Simulation summary

We ran DFT (LDA) on a sheet of Janus SnSSe [P3m1] (4L) and found that its cleaving energy is 0.2 J/m². When Li3In [Fm-3m] is calculated with DFT-PBEsol, the computed VBM–CBM gap is 0.0 eV. When the corundum-type Ga2O3(0001) surface (6.7 Å thick) is calculated with DFT-PBEsol, the electron affinity (EA) is 4.1 eV. As measured, Ga2O3 (C2/m) has an electron affinity of 4 eV. We ran SCAN on IrPtSi2 [P21/m] and found that its electronic density of states near the Fermi level (within about 0.2 eV) is 0.120 states/eV per atom. When MgAl7P8 [P-4m2] (large pair separation) is calculated with DFT-PBEsol (remark: doubtful: the moment doesn't fit the electron count, so bands are partly filled on this k-mesh), the total magnetic moment per cell is 0.887 μB and the maximum local spin moment is 0.044 μB. When the (10-11) surface of akimotoite (MgSiO3) [R-3] (15.6 Å film) is calculated with DFT-PBE, the ionization potential (IP) is 5.5 eV. When the hcp Cd(0001) surface (13.2 Å thick) is calculated with DFT-PBEsol (remark: doubtful), the electronic density of states near the Fermi level (within about 0.2 eV) is 0.188 states/eV per atom. When the YNbPd(110) surface [I4mm] (4.6 Å thick) is calculated with DFT-PBEsol, the average nearest-neighbor distance is 2.631 Å, the slab thickness d between the centres of the outermost atoms is 3.065 Å and the shortest interatomic contact is 2.536 Å. When K3Ba [Fm-3m] is calculated with LDA (VWN), the electronic density of states near the Fermi level (within about 0.4 eV) is 1.184 states/eV per atom. When delta-Ni2Si is calculated with DFT-PBE, the a-axis lattice constant is 5.013 Å, the length of lattice vector b is 3.733 Å and the lattice constant c is 7.080 Å. Experiment gives it a = 5.007 Å (powder XRD at room temperature, on the paper's own axes). We ran PBE0@PBE on β-Ge3N4 and found that its computed maximum gap around the Fermi energy is 4.174 eV and its computed highest occupied to lowest unoccupied eigenvalue gap is 4.174 eV. We ran DFT (r2SCAN) on C49 TiSi2 [Cmcm] and found that its electronic density of states near the Fermi level (within about 0.2 eV) is 0.242 states/eV per atom. We ran PBE+D2 on NbSSe [R3m] and found that its electronic density of states near the Fermi level (within about 0.2 eV) is 0.884 states/eV per atom and its Fermi velocity averaged over the Fermi surface is 2.326 10⁵ m/s. When Si5CGe4 [I-4m2] is calculated with GFN1-xTB (tight binding), the elastic constant C33 is 138.7 GPa and the elastic constant C44 is 53.36 GPa. When HgAs2O6 [P-31m] is calculated with MACE-MPA-0 (machine-learned potential), the ΔH_f is -1.2 eV per atom. We ran DFT-PBEsol on a (110) slab of sinoite (Si2N2O) (14.1 Å thick) and found that its electron affinity (EA) is 3.0 eV.